Calculated properties

Crystal & Symmetry & System & observed & Theory & Remark & Mean atomic volume [Å^3/atom] \\
\hline
TiSi3C4 & Amm2 & +1% biaxial strain in the (001) plane & - & GFN1-xTB (tight binding) & - & 11.4 \\
monoclinic Mg₂Sc₂MoWO₈ & C2/m & +1.5% uniaxial strain along [010] & - & HSE & not the ground state & 11.7 \\
rhombohedral C₅Ge₃Si₂ & R3m & - & - & GFN1-xTB (tight binding) & doubtful: it relaxed to a cell whose proportions differ from the given one's by over 8% & 12.4 \\
monoclinic Sr₂La₂Ag₂Se₅S & C2/m & - & - & PET-OMAD-S (machine-learned potential) & - & 26.8 \\
hexagonal TiRuGe & P6₃/mmc & - & - & PET-OMAD-S (machine-learned potential) & - & 14.2 \\
TiNbSnC & P-6m2 & - & - & GGA-PBEsol & - & 14.9 \\
Au2ZrCl6 & P-3m1 & - & - & GGA-PBEsol & - & 36.0 \\
monoclinic Ag₂HgSnSTe₃ & Cm & - & - & GGA-PBEsol & - & 30.3 \\
rhombohedral Pb₂MgSnTe₄ & R3̄m & - & - & PBE0 & - & 31.9 \\
HgTe & F-43m & - & volume = 33.85 Å³/atom (diffraction) & r²SCAN & - & 35.5 \\
tetragonal Ba₂Zn₂AsSbF₂ & P4mm & -1.5% uniaxial strain along [100] & - & DFT-LDA & - & 21.1 \\
monoclinic tritin tetroxide & P2₁/c & +1% uniaxial strain along [001] & - & r2SCAN+rVV10 & - & 16.2 \\
trigonal BaLaNi₂Bi₂ & P3̄m1 & - & - & optPBE-vdW & - & 27.9 \\
Sr4Te3 & R-3m & - & - & HSE & - & 41.2 \\
cubic MgGa₃ & Pm3̄m & - & - & vdW-DF-cx & - & 18.7 \\
monoclinic strontium orthogermanate & P2₁/m & - & - & r2SCAN+rVV10 & - & 15.4 \\